First-principles data

ordered Sn0.25Ge0.75S in C2/m
functional: DFT (PBE)
remark: doubtful: it includes the strain energy of another functional's geometry
formation enthalpy: -0.24 eV/atom

Fe3CoNi2 in P3m1
functional: BLYP
remark: doubtful: it includes the strain energy of another functional's geometry
formation enthalpy: 0.13 eV/atom

Ag4CTe6O in P-62m
functional: DFT (r2SCAN)
remark: doubtful: it includes the strain energy of another functional's geometry
formation enthalpy: 0.23 eV/atom

W2TiRuO8 in Cm
functional: revTPSS
remark: doubtful: it includes the strain energy of another functional's geometry
formation enthalpy: -1.83 eV/atom

WMn in Pm-3m
functional: DFT (PBE)
remark: doubtful
formation enthalpy: 0.12 eV/atom

TiTaAgCu2 in I4mm
functional: DFT (r2SCAN)
formation enthalpy: 0.12 eV/atom

Na6SbBi in P-6m2
functional: SevenNet-0 (machine-learned potential)
formation enthalpy: -0.41 eV/atom

Pb2TiVO6 in P4/mmm
functional: WC
formation enthalpy: -2.27 eV/atom

K2PtF6 (potassium hexafluoroplatinate(IV)) in P-3m1
functional: RPBE
remark: doubtful: it includes the strain energy of another functional's geometry
formation enthalpy: -2.13 eV/atom
experiment: formation enthalpy = -2055 kJ/mol, or -2.367 eV per atom (at 298 K, by solution calorimetry)

Sc2GaAl2P5 in Imm2
functional: DFT (PBEsol)
formation enthalpy: -0.64 eV/atom

CaZnO2 in P3m1
functional: MACE-MPA-0 (machine-learned potential)
formation enthalpy: -2.19 eV/atom

PdNiSi2 in Pmn2_1
functional: DFT (PBEsol)
formation enthalpy: -0.56 eV/atom

Ta2NS in Amm2
functional: DFT (PBEsol)
formation enthalpy: -0.69 eV/atom

ordered In0.5Ga0.5S in R3m
functional: DFT (LDA)
formation enthalpy: -0.68 eV/atom

CdMg5Te6 in C2
functional: MACE-MPA-0 (machine-learned potential)
formation enthalpy: -0.74 eV/atom

Al2GaBNSb3 in Amm2
functional: DFT (PBEsol)
formation enthalpy: 0.02 eV/atom